Relaxed structures from a DFT study of Rh on Sb's site in Sb2S3 (Pnma)

They can include metastable forms and reference structures, such as a clean host or a free molecule. Learned potentials proposed many of the starting structures, and made any amorphous part.

A periodic cell (RhS36Sb23), relaxed in r2SCAN+rVV10:
60
Lattice="0 0 -11.2231 0 -11.4668 0 -11.522 0 0" pbc="T T T"
Sb -7.79 -10.306 -11.217
Sb -3.735 -10.308 -11.211
Sb -9.631 -6.842 -10.596
Sb -1.886 -6.844 -10.582
Sb -5.756 -6.96 -10.475
S -5.789 -1.459 -10.158
S -9.636 -1.411 -10.165
S -1.942 -1.43 -10.157
S -9.825 -9.231 -9.778
S -1.68 -9.225 -9.766
S -5.773 -9.185 -9.428
Sb -7.718 -2.553 -8.926
Sb -3.854 -2.564 -8.914
Sb -0.019 -2.532 -8.894
S -7.76 -6.331 -8.755
S -11.511 -6.249 -8.784
S -3.77 -6.345 -8.745
S -7.695 -0.553 -7.372
S -3.855 -0.557 -7.373
S -0.012 -0.524 -7.367
Sb -7.701 -8.31 -7.224
Sb -3.815 -8.328 -7.206
Sb -11.507 -8.243 -7.202
S -9.61 -3.455 -6.593
S -5.766 -3.463 -6.604
S -1.917 -3.455 -6.601
S -5.753 -7.282 -5.984
S -1.901 -7.167 -5.951
S -9.591 -7.158 -5.936
Sb -9.612 -1.18 -5.623
Sb -5.775 -1.194 -5.627
Sb -1.938 -1.182 -5.623
Sb -7.678 -4.567 -4.844
Sb -3.832 -4.57 -4.844
Sb -11.515 -4.548 -4.848
S -7.762 -10.095 -4.462
S -3.773 -10.098 -4.477
S -0.017 -9.997 -4.549
S -7.679 -2.302 -3.868
S -3.851 -2.301 -3.876
S -0.006 -2.288 -3.855
Sb -9.638 -8.892 -3.274
Sb -1.912 -8.891 -3.279
Sb -5.768 -9.038 -3.215
S -9.594 -5.177 -3.085
S -5.753 -5.222 -3.096
S -1.916 -5.179 -3.083
S -5.746 -11.018 -1.741
S -9.853 -10.792 -1.571
S -1.679 -10.789 -1.561
Sb -5.747 -3.195 -1.576
Sb -1.913 -3.152 -1.57
Sb -9.579 -3.145 -1.58
S -7.646 -8.045 -1.015
S -3.871 -8.042 -0.997
S -0.004 -7.942 -1.031
S -7.668 -4.284 -0.315
S -3.815 -4.289 -0.311
S -11.499 -4.246 -0.317
Rh -11.519 -9.973 -0.069

A periodic cell (RhS36Sb23, charge +2), relaxed in r2SCAN+rVV10 with forces of up to 0.22 eV/Å left:
60
Lattice="0 0 -11.2231 0 -11.4668 0 -11.522 0 0" pbc="T T T"
Sb -7.646 -10.253 -11.149
Sb -3.867 -10.231 -11.142
Rh -0.016 -9.888 -11.073
Sb -5.763 -6.884 -10.472
Sb -9.67 -6.797 -10.526
Sb -1.86 -6.785 -10.512
S -9.641 -1.41 -10.191
S -5.787 -1.417 -10.193
S -1.92 -1.417 -10.19
S -5.759 -9.34 -9.616
S -9.802 -9.181 -9.633
S -1.727 -9.162 -9.615
Sb -7.722 -2.522 -8.939
Sb -3.831 -2.521 -8.933
Sb -0.011 -2.542 -8.928
S -7.622 -6.44 -8.713
S -3.911 -6.434 -8.711
S -11.521 -6.164 -8.701
Sb -11.515 -8.307 -7.35
S -7.687 -0.537 -7.369
S -3.847 -0.536 -7.369
S -0.005 -0.542 -7.389
Sb -7.66 -8.376 -7.086
Sb -3.864 -8.383 -7.079
S -9.597 -3.467 -6.621
S -1.917 -3.468 -6.622
S -5.758 -3.446 -6.607
S -9.538 -7.202 -5.954
S -1.961 -7.21 -5.962
S -5.755 -7.305 -5.832
Sb -9.61 -1.202 -5.653
Sb -5.768 -1.198 -5.613
Sb -1.928 -1.202 -5.647
Sb -7.661 -4.554 -4.855
Sb -3.84 -4.553 -4.855
Sb -11.509 -4.549 -4.864
S -0.028 -9.948 -4.819
S -3.752 -10.08 -4.356
S -7.811 -10.094 -4.333
S -7.675 -2.299 -3.862
S -3.84 -2.297 -3.861
S 0 -2.313 -3.856
Sb -9.736 -8.784 -3.502
Sb -1.835 -8.769 -3.512
Sb -5.788 -8.922 -3.111
S -9.584 -5.212 -3.105
S -5.749 -5.233 -3.1
S -1.914 -5.215 -3.107
S -10.514 -10.876 -1.756
S -1.047 -10.869 -1.753
S -5.755 -10.969 -1.658
Sb -9.564 -3.206 -1.573
Sb -5.745 -3.217 -1.586
Sb -1.917 -3.209 -1.575
S -7.769 -8.075 -1.054
S -3.765 -8.06 -1.043
S -0.01 -7.871 -0.83
S -11.494 -4.299 -0.312
S -7.639 -4.322 -0.291
S -3.835 -4.318 -0.291

A periodic cell (RhS36Sb23, charge -2), relaxed in r2SCAN+rVV10 with forces of up to 0.17 eV/Å left:
60
Lattice="0 0 -11.2231 0 -11.4668 0 -11.522 0 0" pbc="T T T"
Sb -1.749 -6.945 -10.691
S -10.438 -0.749 -10.706
Sb -9.53 -6.868 -10.64
Sb -5.616 -7.022 -10.517
S -2.323 -1.424 -10.219
S -6.058 -1.516 -10.044
S -1.53 -9.348 -9.856
S -9.691 -9.227 -9.84
S -5.703 -9.24 -9.446
Sb -11.156 -2.371 -9.077
Sb -4.064 -2.632 -9.008
S -7.664 -6.357 -8.806
S -3.647 -6.444 -8.797
S -11.436 -6.294 -8.846
Sb -7.968 -2.794 -8.73
Sb -7.603 -8.342 -7.288
S -7.83 -0.689 -7.309
S -3.931 -0.642 -7.3
S -11.484 -0.544 -7.262
Sb -3.722 -8.375 -7.222
Sb -11.429 -8.258 -7.215
S -1.952 -3.551 -6.465
S -5.811 -3.564 -6.407
S -9.649 -3.521 -6.346
S -5.654 -7.287 -6.042
S -1.825 -7.165 -5.974
S -9.514 -7.134 -6.021
Sb -5.814 -1.265 -5.557
Sb -2.002 -1.255 -5.615
Sb -9.671 -1.181 -5.525
Sb -7.771 -4.602 -4.683
Sb -3.905 -4.587 -4.706
Sb -0.144 -4.581 -4.678
S -7.673 -10.016 -4.571
S -11.434 -9.898 -4.58
S -3.684 -10.102 -4.494
S -3.9 -2.288 -3.768
S -7.691 -2.349 -3.672
S -0.089 -2.311 -3.694
Sb -9.513 -8.76 -3.368
Sb -1.828 -8.871 -3.255
Sb -5.674 -9.059 -3.236
S -9.669 -5.193 -2.935
S -5.786 -5.233 -2.921
S -1.995 -5.171 -2.904
S -5.707 -11.074 -1.825
S -9.66 -10.717 -1.787
S -1.545 -10.864 -1.649
Sb -9.697 -3.069 -1.575
Sb -5.849 -3.166 -1.455
Sb -2.014 -3.059 -1.365
S -11.452 -7.925 -1.15
S -3.769 -8.085 -1.061
S -7.518 -8.048 -1.066
Rh -11.333 -10.059 -0.191
S -3.9 -4.312 -0.177
S -7.782 -4.21 -0.216
S -0.002 -4.181 -0.197
Sb -7.682 -10.345 -0.091
Sb -3.532 -10.415 -0.016

A periodic cell (RhS36Sb23, charge -4), relaxed in r2SCAN+rVV10:
60
Lattice="0 0 -11.2231 0 -11.4668 0 -11.522 0 0" pbc="T T T"
Sb -9.544 -6.873 -10.752
S -10.474 -0.792 -10.777
Sb -1.786 -7.011 -10.651
Sb -5.641 -7.091 -10.462
S -2.292 -1.423 -10.164
S -9.747 -9.276 -10.063
S -6.029 -1.502 -10.006
S -1.53 -9.414 -9.912
S -5.789 -9.328 -9.528
Sb -11.125 -2.374 -9.068
Sb -4.039 -2.634 -8.983
S -11.335 -6.398 -8.894
S -7.806 -6.443 -8.859
S -3.672 -6.459 -8.798
Sb -7.963 -2.787 -8.719
Sb -10.987 -8.406 -7.308
S -7.788 -0.685 -7.291
S -3.907 -0.662 -7.261
S -11.442 -0.545 -7.275
Sb -8.019 -8.376 -7.193
Sb -3.72 -8.216 -6.906
S -5.792 -3.555 -6.363
S -1.913 -3.548 -6.446
S -9.628 -3.494 -6.323
S -5.526 -7.059 -5.78
S -1.905 -7.06 -5.771
S -9.551 -6.94 -5.835
Sb -5.739 -1.27 -5.475
Sb -2.015 -1.279 -5.535
Sb -9.636 -1.136 -5.546
Sb -3.927 -4.718 -4.715
Sb -7.781 -4.586 -4.653
S -3.725 -10.097 -4.57
S -7.721 -9.977 -4.607
S -11.441 -9.9 -4.629
Sb -0.171 -4.589 -4.64
S -3.856 -2.281 -3.74
S -0.079 -2.306 -3.673
S -7.668 -2.324 -3.63
Sb -1.847 -8.819 -3.387
Sb -5.691 -8.972 -3.333
Sb -9.555 -8.77 -3.332
S -9.646 -5.178 -2.897
S -5.771 -5.215 -2.874
S -1.977 -5.166 -2.854
S -5.699 -11.05 -1.931
S -9.666 -10.786 -1.881
S -1.651 -10.909 -1.769
Sb -9.689 -3.041 -1.558
Sb -5.808 -3.129 -1.452
S -0.013 -7.965 -1.265
Sb -1.987 -3.041 -1.347
S -7.508 -8.086 -1.179
S -3.784 -8.071 -1.063
Rh -11.356 -10.111 -0.321
Sb -7.615 -10.367 -0.163
S -3.877 -4.29 -0.158
S -11.505 -4.19 -0.19
S -7.755 -4.152 -0.199
Sb -3.555 -10.43 -0.104

A periodic cell (RhS36Sb23, charge -3, atomic moments summing to 0.6 μB), relaxed in r2SCAN+rVV10 with forces of up to 0.22 eV/Å left:
60
Lattice="0 0 -11.2231 0 -11.4668 0 -11.522 0 0" pbc="T T T"
Sb -1.782 -6.987 -10.675
S -10.441 -0.777 -10.742
Sb -9.556 -6.882 -10.64
Sb -5.651 -7.034 -10.474
S -2.308 -1.433 -10.212
S -6.04 -1.519 -10.039
S -1.53 -9.375 -9.858
S -9.709 -9.256 -9.876
S -5.767 -9.256 -9.455
Sb -11.123 -2.384 -9.076
Sb -4.05 -2.638 -9
S -11.422 -6.316 -8.853
S -3.647 -6.455 -8.799
S -7.712 -6.354 -8.797
Sb -7.962 -2.803 -8.715
S -7.802 -0.686 -7.307
S -3.915 -0.651 -7.3
S -11.464 -0.549 -7.272
Sb -11.334 -8.275 -7.206
Sb -7.755 -8.342 -7.238
Sb -3.712 -8.349 -7.124
S -1.939 -3.562 -6.468
S -5.798 -3.559 -6.397
S -9.63 -3.506 -6.342
S -5.596 -7.239 -6
S -9.543 -7.043 -5.959
S -1.81 -7.154 -5.946
Sb -1.984 -1.276 -5.603
Sb -5.782 -1.268 -5.543
Sb -9.643 -1.154 -5.528
Sb -7.776 -4.591 -4.687
Sb -3.904 -4.618 -4.691
Sb -0.151 -4.584 -4.67
S -7.708 -9.991 -4.605
S -11.438 -9.895 -4.594
S -3.702 -10.103 -4.538
S -7.681 -2.332 -3.672
S -3.872 -2.289 -3.746
S -0.081 -2.304 -3.696
Sb -5.687 -9.025 -3.292
Sb -1.854 -8.871 -3.287
Sb -9.536 -8.757 -3.346
S -9.659 -5.182 -2.934
S -5.779 -5.229 -2.907
S -1.98 -5.174 -2.897
S -5.704 -11.048 -1.868
S -9.651 -10.734 -1.817
S -1.604 -10.882 -1.691
Sb -9.686 -3.054 -1.566
Sb -5.833 -3.155 -1.449
Sb -2.002 -3.042 -1.357
S -11.47 -7.959 -1.176
S -7.513 -8.048 -1.103
S -3.788 -8.077 -1.046
Rh -11.332 -10.086 -0.226
S -3.889 -4.308 -0.181
S -11.507 -4.189 -0.206
S -7.775 -4.195 -0.214
Sb -7.666 -10.333 -0.106
Sb -3.546 -10.413 -0.046

A periodic cell (RhS36Sb23, charge -1, atomic moments summing to 0.5 μB), relaxed in r2SCAN+rVV10 with forces of up to 0.21 eV/Å left:
60
Lattice="0 0 -11.2231 0 -11.4668 0 -11.522 0 0" pbc="T T T"
Sb -9.504 -6.885 -10.621
Sb -1.708 -6.949 -10.647
S -10.458 -0.823 -10.59
Sb -5.598 -6.994 -10.467
S -2.234 -1.466 -10.103
S -5.881 -1.5 -10.046
S -1.51 -9.347 -9.809
S -9.646 -9.237 -9.792
S -5.659 -9.234 -9.441
Sb -0.1 -2.284 -9.068
Sb -7.82 -2.572 -8.866
S -3.635 -6.428 -8.765
S -11.412 -6.298 -8.825
S -7.624 -6.334 -8.779
Sb -4.01 -2.67 -8.839
Sb -7.581 -8.325 -7.267
S -7.806 -0.583 -7.306
S -3.95 -0.632 -7.281
S -0.115 -0.477 -7.272
Sb -3.703 -8.379 -7.202
Sb -11.406 -8.268 -7.201
S -9.698 -3.49 -6.468
S -5.876 -3.501 -6.499
S -1.98 -3.504 -6.51
S -5.632 -7.3 -6.002
S -1.804 -7.179 -5.961
S -9.489 -7.145 -5.995
Sb -9.716 -1.186 -5.568
Sb -2.045 -1.222 -5.568
Sb -5.871 -1.231 -5.531
Sb -7.827 -4.579 -4.766
Sb -3.956 -4.594 -4.777
Sb -0.119 -4.563 -4.789
S -11.409 -9.943 -4.558
S -3.664 -10.12 -4.477
S -7.648 -10.04 -4.535
S -7.765 -2.32 -3.756
S -3.941 -2.322 -3.799
S -0.097 -2.32 -3.741
Sb -9.498 -8.815 -3.316
Sb -5.658 -9.053 -3.236
Sb -1.793 -8.919 -3.234
S -9.687 -5.186 -3
S -5.832 -5.244 -3.004
S -2.022 -5.211 -3.003
S -5.666 -11.054 -1.794
S -9.634 -10.762 -1.719
S -1.51 -10.881 -1.601
Sb -9.71 -3.101 -1.57
Sb -5.834 -3.216 -1.503
Sb -2.017 -3.18 -1.507
S -11.412 -7.963 -1.095
S -7.501 -8.063 -1.047
S -3.746 -8.097 -1.032
S -7.776 -4.228 -0.251
S -0.062 -4.236 -0.253
S -3.909 -4.324 -0.213
Sb -7.626 -10.34 -0.062
Rh -11.296 -10.08 -0.124
Sb -3.531 -10.354 -0.008

A periodic cell (RhS36Sb23, charge +1, atomic moments summing to 0.8 μB), relaxed in r2SCAN+rVV10:
60
Lattice="0 0 -11.2231 0 -11.4668 0 -11.522 0 0" pbc="T T T"
Sb -9.612 -6.825 -10.564
Sb -1.866 -6.846 -10.586
Sb -5.739 -6.945 -10.467
S -9.663 -1.397 -10.163
S -5.83 -1.436 -10.165
S -1.982 -1.429 -10.152
S -9.788 -9.252 -9.792
S -1.641 -9.247 -9.774
S -5.772 -9.226 -9.49
Sb -7.746 -2.536 -8.925
Sb -3.888 -2.547 -8.911
Sb -0.042 -2.514 -8.887
S -11.487 -6.272 -8.767
S -7.724 -6.354 -8.733
S -3.772 -6.399 -8.745
S -3.889 -0.552 -7.36
S -7.72 -0.546 -7.356
S -0.04 -0.52 -7.352
Sb -3.797 -8.369 -7.164
Sb -11.485 -8.275 -7.201
Sb -7.679 -8.343 -7.2
S -9.638 -3.453 -6.592
S -5.792 -3.467 -6.595
S -1.948 -3.456 -6.607
S -5.731 -7.288 -5.973
S -1.881 -7.19 -5.965
S -9.574 -7.184 -5.942
Sb -9.646 -1.185 -5.613
Sb -5.81 -1.199 -5.619
Sb -1.972 -1.193 -5.616
Sb -7.702 -4.564 -4.84
Sb -3.861 -4.564 -4.845
Sb -0.014 -4.552 -4.843
S -3.76 -10.081 -4.453
S -11.508 -10.013 -4.519
S -7.722 -10.074 -4.44
S -7.709 -2.305 -3.858
S -3.871 -2.308 -3.861
S -0.036 -2.298 -3.846
Sb -1.879 -8.865 -3.283
Sb -9.609 -8.847 -3.278
Sb -5.753 -8.966 -3.236
S -9.618 -5.183 -3.082
S -5.78 -5.231 -3.097
S -1.938 -5.199 -3.082
S -5.719 -10.977 -1.74
S -9.827 -10.774 -1.584
S -1.643 -10.781 -1.561
Sb -9.602 -3.159 -1.567
Sb -5.772 -3.21 -1.573
Sb -1.942 -3.181 -1.569
S -7.634 -8.003 -1.056
S -3.833 -8.014 -1.002
S -11.491 -7.928 -1.03
S -11.52 -4.262 -0.302
S -7.69 -4.292 -0.298
S -3.849 -4.308 -0.294
Rh -11.469 -9.972 -0.078
Sb -3.702 -10.281 -0.011
Sb -7.702 -10.248 -0.04

A periodic cell (RhS36Sb23), relaxed in r2SCAN+rVV10 with forces of up to 0.19 eV/Å left:
60
Lattice="0 0 -11.2231 0 -11.4668 0 -11.522 0 0" pbc="T T T"
Sb -5.752 -6.875 -10.407
Sb -9.618 -6.756 -10.394
Sb -1.895 -6.754 -10.395
S -9.637 -1.459 -10.197
S -5.792 -1.451 -10.196
S -1.945 -1.46 -10.192
S -5.768 -9.151 -9.452
S -9.831 -8.927 -9.124
S -1.675 -8.932 -9.148
Sb -3.855 -2.555 -8.937
Sb -0.024 -2.55 -8.924
Sb -7.716 -2.55 -8.942
S -11.519 -6.169 -8.651
S -7.655 -6.205 -8.615
S -3.859 -6.2 -8.627
Rh -11.518 -8.148 -7.593
S -7.695 -0.551 -7.393
S -3.861 -0.553 -7.395
S -0.013 -0.541 -7.396
Sb -7.792 -8.304 -7.225
Sb -3.728 -8.29 -7.209
S -9.607 -3.479 -6.661
S -1.929 -3.478 -6.667
S -5.768 -3.482 -6.635
S -1.679 -7.403 -6.056
S -9.839 -7.442 -6.043
S -5.728 -7.232 -5.82
Sb -5.776 -1.21 -5.67
Sb -1.921 -1.231 -5.65
Sb -9.63 -1.231 -5.643
Sb 0.001 -4.664 -4.932
Sb -7.672 -4.615 -4.912
Sb -3.848 -4.606 -4.906
S -0.012 -10.201 -4.478
S -3.878 -10.065 -4.501
S -7.66 -10.044 -4.497
S -7.702 -2.351 -3.907
S -0.009 -2.374 -3.94
S -3.838 -2.342 -3.904
Sb -5.764 -8.737 -3.501
Sb -9.657 -8.931 -3.371
Sb -1.878 -8.936 -3.395
S -9.606 -5.268 -3.156
S -1.914 -5.264 -3.153
S -5.759 -5.197 -3.14
S -9.595 -10.9 -1.728
S -5.751 -10.863 -1.68
S -1.933 -10.875 -1.702
Sb -9.595 -3.242 -1.646
Sb -5.753 -3.178 -1.61
Sb -1.909 -3.238 -1.645
S -7.765 -7.969 -0.878
S -11.513 -7.943 -0.918
S -3.758 -7.96 -0.84
S -11.51 -4.329 -0.355
S -7.666 -4.304 -0.357
S -3.835 -4.301 -0.357
Sb -7.624 -10.267 -0.046
Sb -3.906 -10.258 -0.003
Sb -0.009 -10.226 -0.005

A periodic cell (RhS36Sb23, charge +2), relaxed in r2SCAN+rVV10 with forces of up to 0.15 eV/Å left:
60
Lattice="0 0 -11.2231 0 -11.4668 0 -11.522 0 0" pbc="T T T"
Sb -3.808 -10.268 -11.097
Sb -9.048 -6.382 -10.738
Sb -1.72 -7.115 -10.571
Sb -5.432 -6.882 -10.412
S -1.984 -1.455 -10.218
S -5.859 -1.446 -10.191
S -9.659 -1.422 -10.097
S -1.932 -9.351 -9.548
S -5.684 -9.202 -9.539
Sb -3.929 -2.564 -9.002
Sb -0.069 -2.567 -8.966
Sb -7.728 -2.538 -8.854
S -3.671 -6.299 -8.67
S -7.513 -6.246 -8.73
S -10.316 -8.658 -8.561
S -11.308 -6.848 -8.62
S -3.88 -0.548 -7.432
S -0.085 -0.544 -7.402
S -7.72 -0.517 -7.342
Sb -7.763 -8.309 -7.194
Sb -3.788 -8.314 -7.156
Rh -0.011 -8.166 -6.642
S -5.767 -3.48 -6.587
S -9.646 -3.434 -6.607
S -2.025 -3.472 -6.535
S -5.746 -7.22 -5.949
S -9.604 -7.217 -5.832
S -1.989 -7.208 -5.753
Sb -1.952 -1.135 -5.786
Sb -5.85 -1.19 -5.67
Sb -9.659 -1.198 -5.57
S -11.512 -9.712 -4.879
Sb -7.731 -4.573 -4.922
Sb -3.846 -4.635 -4.834
Sb -0.044 -4.577 -4.828
S -7.677 -9.99 -4.667
S -3.853 -10.085 -4.463
S -7.726 -2.308 -3.911
S -0.02 -2.313 -3.839
S -3.95 -2.397 -3.681
Sb -5.766 -8.865 -3.456
Sb -9.546 -8.797 -3.429
Sb -1.932 -8.827 -3.331
S -5.853 -5.299 -3.118
S -9.625 -5.202 -3.102
S -1.907 -5.237 -3.079
S -9.592 -10.938 -1.996
S -1.805 -10.992 -1.907
S -5.923 -10.875 -1.781
Sb -5.606 -3.217 -1.823
Sb -9.676 -3.194 -1.602
Sb -1.896 -3.185 -1.586
S -11.416 -8.062 -1.016
S -3.751 -8.036 -1.006
S -7.632 -7.87 -1.033
S -3.818 -4.276 -0.36
Sb -0.009 -10.405 -0.288
S 0 -4.305 -0.283
Sb -7.709 -10.244 -0.227
S -7.823 -4.35 -0.228

A periodic cell (RhS36Sb23, charge +2, atomic moments summing to 1.6 μB), relaxed in r2SCAN+rVV10 with forces of up to 0.18 eV/Å left:
60
Lattice="0 0 -11.2231 0 -11.4668 0 -11.522 0 0" pbc="T T T"
Sb -3.829 -10.281 -11.144
Sb -9.064 -6.399 -10.707
Sb -1.736 -7.126 -10.569
Sb -5.461 -6.889 -10.394
S -5.858 -1.439 -10.183
S -1.981 -1.441 -10.224
S -9.664 -1.401 -10.096
S -1.94 -9.382 -9.615
S -5.664 -9.227 -9.582
Sb -3.928 -2.542 -8.972
Sb -0.073 -2.546 -8.967
Sb -7.732 -2.526 -8.852
S -7.479 -6.266 -8.751
S -10.321 -8.74 -8.669
S -3.668 -6.324 -8.677
S -11.302 -6.943 -8.591
S -3.869 -0.527 -7.422
S -0.083 -0.538 -7.389
S -7.724 -0.517 -7.33
Sb -7.779 -8.333 -7.128
Sb -3.768 -8.338 -7.131
Rh -0.061 -8.192 -6.591
S -5.755 -3.458 -6.602
S -9.649 -3.44 -6.589
S -2.027 -3.465 -6.521
S -5.708 -7.227 -5.957
S -1.948 -7.159 -5.814
S -9.462 -7.125 -5.806
Sb -1.946 -1.127 -5.777
Sb -9.645 -1.199 -5.553
Sb -5.848 -1.188 -5.648
Sb -7.765 -4.577 -4.915
S -11.49 -9.731 -4.842
Sb -3.878 -4.619 -4.823
Sb -0.065 -4.573 -4.82
S -7.679 -9.977 -4.688
S -3.857 -10.059 -4.473
S -7.723 -2.288 -3.905
S -0.022 -2.314 -3.825
S -3.969 -2.389 -3.672
Sb -5.77 -8.834 -3.474
Sb -9.545 -8.761 -3.443
Sb -1.933 -8.872 -3.243
S -5.846 -5.308 -3.103
S -9.623 -5.189 -3.101
S -1.919 -5.241 -3.073
S -9.587 -10.911 -2.008
S -1.79 -11.008 -1.916
S -5.941 -10.864 -1.81
Sb -5.615 -3.236 -1.799
Sb -9.676 -3.179 -1.602
Sb -1.903 -3.193 -1.579
S -11.472 -8.055 -1.113
S -3.724 -8.057 -1.096
S -7.651 -7.861 -1.013
Sb 0 -10.372 -0.274
S -3.817 -4.279 -0.344
S 0.001 -4.298 -0.286
Sb -7.718 -10.249 -0.234
S -7.844 -4.361 -0.217

A periodic cell (RhS36Sb23, charge +4), relaxed in r2SCAN+rVV10 with forces of up to 0.25 eV/Å left:
60
Lattice="0 0 -11.2231 0 -11.4668 0 -11.522 0 0" pbc="T T T"
Sb -11.454 -10.192 -10.966
Sb -9.428 -6.772 -10.555
Sb -5.528 -6.791 -10.464
Sb -1.713 -6.733 -10.525
S -9.71 -1.478 -10.243
S -5.891 -1.547 -10.2
S -2.059 -1.504 -10.24
S -9.774 -8.98 -9.247
S -1.534 -8.862 -9.116
S -5.553 -9.035 -9.022
Sb -7.817 -2.613 -8.99
Sb -0.115 -2.546 -8.964
Sb -3.952 -2.592 -8.943
S -11.363 -6.131 -8.831
S -7.666 -6.166 -8.691
S -3.685 -6.074 -8.656
Rh -11.318 -8.076 -7.689
Sb -7.454 -8.289 -7.462
Sb -3.779 -8.165 -7.361
S -7.842 -0.652 -7.397
S -3.937 -0.581 -7.416
S -0.113 -0.516 -7.431
S -5.868 -3.514 -6.653
S -9.858 -3.571 -6.555
S -1.945 -3.498 -6.581
S -9.913 -7.344 -5.903
S -5.729 -7.28 -5.94
Sb -9.767 -1.194 -5.665
Sb -2.077 -1.138 -5.689
S -0.355 -6.977 -5.635
Sb -5.907 -1.25 -5.623
Sb -7.79 -4.623 -4.944
Sb -4.025 -4.597 -4.929
Sb -0.181 -4.347 -4.805
S -7.664 -10.095 -4.55
S -3.793 -10.039 -4.577
S -11.504 -10.174 -4.388
S -7.8 -2.368 -3.931
S -3.952 -2.346 -3.926
S -0.15 -2.16 -3.765
Sb -5.733 -8.884 -3.511
Sb -9.57 -9.007 -3.285
S -9.842 -5.228 -3.263
Sb -1.872 -9.034 -3.187
S -5.857 -5.279 -3.183
S -1.963 -5.233 -3.208
S -5.71 -10.992 -1.791
S -9.521 -10.972 -1.651
S -1.965 -11.024 -1.684
Sb -5.846 -3.248 -1.688
Sb -9.704 -3.19 -1.648
Sb -2.015 -3.221 -1.593
S -11.498 -8.037 -0.955
S -7.508 -8.058 -0.796
S -3.783 -8.079 -0.75
S -7.791 -4.37 -0.446
S -3.952 -4.381 -0.383
S -0.077 -4.305 -0.357
Sb -7.6 -10.427 -0.153
Sb -3.826 -10.469 -0.136

A periodic cell (RhS36Sb23, charge -2), relaxed in r2SCAN+rVV10 with forces of up to 0.13 eV/Å left:
60
Lattice="0 0 -11.2231 0 -11.4668 0 -11.522 0 0" pbc="T T T"
Sb -5.762 -6.969 -10.542
Sb -1.844 -6.933 -10.188
S -9.629 -1.462 -10.229
S -5.787 -1.494 -10.223
S -1.94 -1.46 -10.222
Sb -9.674 -6.924 -10.146
S -5.76 -9.259 -9.573
S -9.634 -9.264 -9.466
S -1.881 -9.265 -9.461
Sb -7.704 -2.587 -8.954
Sb -3.857 -2.582 -8.958
Sb -0.018 -2.543 -8.955
S -7.66 -6.352 -8.651
S -3.859 -6.339 -8.69
S -0.006 -6.259 -8.386
S -7.71 -0.609 -7.41
S -3.832 -0.605 -7.41
S -0.006 -0.586 -7.367
Sb -3.842 -8.406 -7.162
Sb -7.637 -8.442 -7.148
S -5.765 -3.483 -6.712
S -9.6 -3.53 -6.643
S -1.925 -3.531 -6.639
Rh -11.521 -7.347 -6.251
S -5.745 -7.272 -5.968
S -9.255 -7.208 -5.784
S -2.266 -7.149 -5.782
Sb -5.771 -1.229 -5.711
Sb -9.654 -1.291 -5.57
Sb -1.881 -1.289 -5.567
Sb -11.512 -4.874 -5.025
Sb -7.673 -4.641 -4.916
Sb -3.82 -4.64 -4.919
S -0.003 -9.21 -4.824
S -7.669 -10.073 -4.581
S -3.856 -10.088 -4.586
S -7.68 -2.35 -3.907
S -3.847 -2.344 -3.904
S -0.006 -2.309 -3.881
Sb -5.76 -9.025 -3.324
Sb -9.499 -8.696 -3.305
Sb -2.04 -8.73 -3.289
S -9.582 -5.286 -3.178
S -1.926 -5.28 -3.178
S -5.756 -5.303 -3.125
S -9.645 -10.88 -1.945
S -1.882 -10.891 -1.93
S -5.759 -10.966 -1.761
Sb -9.6 -3.253 -1.666
Sb -1.886 -3.238 -1.684
Sb -5.744 -3.29 -1.625
S -0.005 -7.989 -1.099
S -7.695 -7.985 -0.957
S -3.827 -7.973 -0.942
S -7.68 -4.361 -0.364
S -11.507 -4.335 -0.394
S -3.798 -4.348 -0.369
Sb 0.001 -10.262 -0.208
Sb -7.756 -10.263 -0.033
Sb -3.773 -10.256 -0.006

A periodic cell (RhS36Sb23, charge -4), relaxed in r2SCAN+rVV10 with forces of up to 0.14 eV/Å left:
60
Lattice="0 0 -11.2231 0 -11.4668 0 -11.522 0 0" pbc="T T T"
Sb -3.795 -10.257 -11.201
Sb -5.722 -6.978 -10.536
Sb -9.515 -6.976 -10.377
S -5.794 -1.399 -10.369
S -9.449 -1.316 -10.409
S -1.894 -1.384 -10.329
Sb -1.8 -6.892 -10.133
S -9.625 -9.257 -9.497
S -1.879 -9.254 -9.452
S -5.716 -9.245 -9.544
Sb -3.47 -3.016 -9.393
Sb -0.533 -3.404 -9.257
Sb -7.661 -2.467 -9.232
S -7.632 -6.342 -8.706
S -3.835 -6.33 -8.665
S 0.001 -6.233 -8.401
S -7.644 -0.555 -7.449
S -3.803 -0.631 -7.433
S -0.044 -0.583 -7.239
Sb -7.637 -8.376 -7.13
Sb -3.834 -8.393 -7.088
S -9.552 -3.528 -6.518
S -5.78 -3.518 -6.513
S -1.968 -3.511 -6.442
Rh -0.006 -7.273 -6.218
S -5.743 -7.217 -5.953
Sb -5.725 -1.148 -5.89
S -9.249 -7.112 -5.796
S -2.262 -7.089 -5.744
Sb -1.934 -1.141 -5.68
Sb -9.775 -1.23 -5.626
Sb -11.507 -4.755 -4.926
S -11.499 -9.16 -4.818
Sb -7.745 -4.559 -4.783
Sb -3.876 -4.569 -4.796
S -7.668 -9.998 -4.574
S -3.865 -9.99 -4.546
S -11.505 -2.236 -3.818
S -7.658 -2.358 -3.621
S -3.871 -2.354 -3.65
Sb -5.779 -8.958 -3.275
Sb -2.022 -8.674 -3.288
Sb -9.48 -8.617 -3.316
S -1.878 -5.254 -3.085
S -9.663 -5.25 -3.037
S -5.742 -5.299 -2.971
S -9.612 -10.827 -1.937
S -1.874 -10.837 -1.931
S -5.767 -10.941 -1.788
Sb -1.905 -3.118 -1.792
Sb -5.819 -3.154 -1.681
Sb -9.551 -3.104 -1.58
S -11.493 -7.977 -1.08
S -3.816 -7.981 -0.96
S -7.7 -7.983 -0.91
S -3.713 -4.329 -0.365
S -0.029 -4.365 -0.334
S -7.727 -4.317 -0.319
Sb -11.514 -10.255 -0.185
Sb -7.781 -10.444 -0.004
